cubic antiperovskite Mn3ZnC: calculated and measured properties

Lattice constant a
- calculated, GGA-PBE: 3.869 Å
- measured: 3.93 Å (powder)
- measured: 3.92 Å (perovskite)
- measured: 3.925 Å (cubic antiperovskite)
- measured: 3.924 Å (cubic, 298 K)

Net moment
- calculated, PW91: 1.364 μB/atom
- calculated, RPBE: 1.367 μB/atom
- calculated, GGA-PBE: 1.397 μB/atom
- calculated, r²SCAN: 1.854 μB/atom
- measured: 0.6 μB (saturation moment per atom, perovskite)